Calculated properties

According to PBEsol, Hf4CrC2N3 in I4mm (on the lattice of Ti4CrC2N3) has a magnetization M of 0.08 μB/atom.
According to PBEsol, Ba2SrFeO6 in I4/m has a magnetization M of 0.40 μB/atom.
At the WC level, MnRhTe in F-43m shows a magnetization M of 1.34 μB/atom.
According to MS-B86bl, In3Y4Fe2 in P2/m has a magnetization M of 0.34 μB/atom.
At the r2SCAN level, Ti8CoZn3 in P4/mmm (+1.5% shear strain between [110] and [001]) shows a magnetization M of 0.03 μB/atom.
According to optPBE-vdW, L12 PtNi3 in Pm-3m (-1.5% uniaxial strain along [110]) has a magnetization M of 0.59 μB/atom. Measurements on unstrained PtNi3 (Cu3Au type (L1_2), ordered, Pm-3m) find a saturation moment per atom of 0.38 μB (annealed, ordered; extrapolated to 0 K).
According to LDA, CrAu5 in C2/m has a magnetization M of 0.00 μB/atom.
At the PBEsol level, Mn3Ru3Pt2Ni2 in P4mm (on the lattice of Mn3Fe3Pt2Ni2) shows a magnetization M of 1.01 μB/atom.
According to BLYP, Rh3Ni5 in Cmmm has a magnetization M of 0.57 μB/atom.
At the HSE06 level, Gd2Mn2O7 in C2/m (on the lattice of Gd2Ti2O7) shows a magnetization M of 1.82 μB/atom.
At the PBEsol level, Ba2CuSi2O7 in P-42_1m (at 4 GPa) shows a magnetization M of 0.08 μB/atom.
According to SCAN, Mn4HgGaC2 in P-6m2 has a magnetization M of 1.28 μB/atom.
According to LDA, CrPt4Pd3 in I4/mmm has a magnetization M of 0.29 μB/atom.
At the LDA level, BaSrCr4O8 in P-31m shows a magnetization M of 0.86 μB/atom.
According to TASK, IrCoGa2 in P4/mmm has a magnetization M of 0.15 μB/atom.
According to PBEsol+SOC, Mn2HfZr2S8 in C2/m has a magnetization M of 0.75 μB/atom.
At the r²SCAN+SOC level, VFe in Imma (remark: doubtful) shows a magnetization M of 0.57 μB/atom. As measured, VFe (Pm-3m) has a net moment of 0.41 μB/atom (roughly).
According to HSE06, VTe (vanadium monotelluride) in Cmcm (-2% biaxial strain in the (001) plane) has a magnetization M of 0.00 μB/atom.
According to PBEsol, MnFe3 in Pmmn has a magnetization M of 0.00 μB/atom.
According to r²SCAN+rVV10, CaRuPb2O6 in R3 (R3 order with 43% unlike pairs) has a magnetization M of 0.21 μB/atom.
At the optB86b-vdW level, CuHgF5 in C2/m shows a magnetization M of 0.15 μB/atom.
At the PBEsol level, MnCoSn in I4mm shows a magnetization M of 1.52 μB/atom. When MnCoSn (Ni2In type, P63/mmc) is measured, the saturation moment per atom is 0.7 μB.
At the HLE17 level, Cr2BiTe6 in P-31m (spins alternating (11-20) planes) shows a magnetization M of 0.00 μB/atom.
At the TASK level, PuSe2 (plutonium diselenide) in P4/nmm (+0.5% biaxial strain in the (001) plane) shows a magnetization M of 1.66 μB/atom.
According to HSE06, CaFeOTe in P2_1/m has a magnetization M of 0.00 μB/atom.
According to r2SCAN, ScBi3Ru2O9 in C2/m (at 10 GPa) has a magnetization M of 0.15 μB/atom.
At the PBEsol+SOC level, IrCuO4 in Cmmm shows a magnetization M of 0.05 μB/atom.
According to r2SCAN, Rb2MnBr4 in Fmmm has a magnetization M of 0.00 μB/atom.
According to PBEsol, NbRuCo4 in F-43m has a magnetization M of 0.96 μB/atom.
According to OFR2, Pu (plutonium) in P2_1/m (remark: doubtful) has a magnetization M of 0.12 μB/atom.
According to r2SCAN, SrCo2NiF8 in P2/m (remark: not the ground state) has a magnetization M of 0.67 μB/atom.
According to PBEsol, Fe3InSn2 in P6/mmm (at 12 GPa) has a magnetization M of 0.00 μB/atom.